Computed values

InAlBSb3 [Pmn21] by r2SCAN meta-GGA (remark: without LO-TO splitting) => top zone-centre optical mode 524 cm^-1
NbIrCuAl [F-43m] by HISS => Voigt-Reuss-Hill Poisson ratio ν_VRH 0.381
S3Sn2Te [Pmn2_1, orthorhombic] by rVV10 => atomic volume 26.6 Å^3/atom
Mn2Co3Al [Cmmm], +2.25% biaxial strain in the (100) plane by MACE-MPA-0 (machine-learned potential) => lowest optical phonon frequency at Γ (imaginary shown as negative) 132.6 cm^-1
BiNiSe [Pmn2_1, orthorhombic] by r2SCAN meta-GGA => length of lattice vector a 3.874 Å, lattice parameter b 5.165 Å, c 6.217 Å, calculated density 9.256 g/cm3, avg. NN distance r_NN 2.501 Å
CdPd7 [Fm-3m, cubic] by HISS => atomic volume 15.4 Å^3/atom
Ti4GeSi7 [P4mm] by r2SCAN meta-GGA => ΔH_f -0.29 eV atom⁻¹
Ta3W5 [Cmmm, orthorhombic] by HSE06 hybrid DFT (remark: without LO-TO splitting) => top zone-centre optical mode 212 cm^-1
Mg3SnO [Pm-3m], on the lattice of Mg3GeO by r2SCAN meta-GGA => avg. NN distance r_NN 2.273 Å, avg. NN distance at the Sn site (12 neighbors) 2.969 Å
F6SrZn2 [P-31m, trigonal] by DD-RSH-CAM => calculated energy gap 11.76 eV
Ti2CoAl3 [R-3m], at 2 GPa by DFT (PBEsol) => density of electronic states g(E) within roughly 0.2 eV on either side of the Fermi level 1.029 states/eV per atom
N6Nb3Ti2Zr [P4/mmm, tetragonal] by r²SCAN+SOC => density of electronic states g(E) within roughly 0.4 eV on either side of the Fermi level 0.451 states/eV per atom
As2CaOS3 [Cm, monoclinic] by DFT (PBEsol) => calculated density 3.229 g/cm3, avg. NN distance r_NN 2.161 Å, length of lattice vector a 11.55 Å, lattice parameter b 3.639 Å, c 8.589 Å, lattice angle β of the conventional cell 120.6 deg
AlGaMn6N2 [Fm-3m, cubic] by rMS-RPBEl => ΔH_f -0.23 eV atom⁻¹
AlB3P2Sb2 [P3m1, trigonal] by r2SCAN meta-GGA => lowest optical phonon frequency at Γ (imaginary shown as negative) 77.64 cm^-1
Pt5Ru [Cmmm, orthorhombic] by PET-OMat-S (machine-learned potential) (remark: without LO-TO splitting) => top zone-centre optical mode 186 cm^-1
Ag2AuSn2 [P3m1, trigonal], in the Pd2AuSn2 lattice by DFT (PBEsol) => out-of-plane (c-axis) ρλ product 15.72 10⁻¹⁶ Ω m²
cubic CaSiO3 perovskite [Pm-3m], +3% biaxial strain in the (110) plane by DFT (PBEsol) => atomic volume 9.5 Å^3/atom; vs experiment: unstrained CaSiO3 (P-1): volume = 12.56 Å³/atom (diffraction)
Cd2InLiS2Se2 [Fmm2, orthorhombic] by DFT (PBEsol) => polycrystalline shear wave velocity 1.817 km s⁻¹, Debye temperature (elastic) 207.3 K
NbW3 [P4/mmm, tetragonal] by r2SCAN meta-GGA => ΔH_f -0.06 eV atom⁻¹
KO2PdRb [C2/m, monoclinic] by MACE-MPA-0 (machine-learned potential) (remark: without LO-TO splitting) => top zone-centre optical mode 427 cm^-1
Al2CaS4 [R-3m, rhombohedral], under +4.5% shear between [1-100] and [0001] by DD-PBE0 => calculated energy gap 3.28 eV; vs experiment: unstrained Al2CaS4 (Fddd): band gap = 4.63 eV (single crystal, 300 K, optical energy gap)
BeHg4S4Se [R3m, rhombohedral] by DFT (PBEsol) => lowest optical phonon frequency at Γ (imaginary shown as negative) 19.92 cm^-1
F2OTh [Pmmn, orthorhombic] by HSE06 hybrid DFT => ΔH_f -4.06 eV atom⁻¹; vs experiment: F2OTh (phase not stated): formation enthalpy = -401 kcal/mol (298 K)
Ca6ZrSe8 [Fm-3m], at 1 GPa by r²SCAN+D3(BJ)-ATM => calculated energy gap 1.96 eV
MgZn7S6Se2 [P3m1] by DFT (PBEsol) => static dielectric constant 9.0
MoSi4TiW2 [Pm, monoclinic] by MACE-MPA-0 (machine-learned potential) => Voigt–Reuss–Hill shear modulus 76.85 GPa, VRH Young's modulus 204.2 GPa, Voigt-Reuss-Hill Poisson ratio ν_VRH 0.329, longitudinal sound speed in the polycrystalline material 5.773 km s⁻¹, polycrystalline shear wave velocity 2.916 km s⁻¹, Debye temperature (elastic) 400.8 K
Au2PtTi [P4/mmm, tetragonal] by PET-OMat-S (machine-learned potential) (remark: without LO-TO splitting) => top zone-centre optical mode 201 cm^-1
Au2CuSbSe4 [I-42m, tetragonal], under 2 GPa by r2SCAN meta-GGA => length of lattice vector a 5.750 Å, c 11.97 Å, calculated density 7.513 g/cm3, avg. NN distance r_NN 2.451 Å, shortest Cu–X distance (X in the first shell) 2.374 Å, longest Cu bond length in the first coordination shell 2.374 Å
CaLaO6SbZn [Cm, monoclinic] by SevenNet-0+D3(BJ) (machine-learned potential) => atomic volume 12.6 Å^3/atom
IrNiSi2 [Pmc21] by DFT (PBEsol) => incompressibility 204 GPa
Ba2F6Zn [P-3m1, trigonal] by WC => electron effective mass 0.48 m0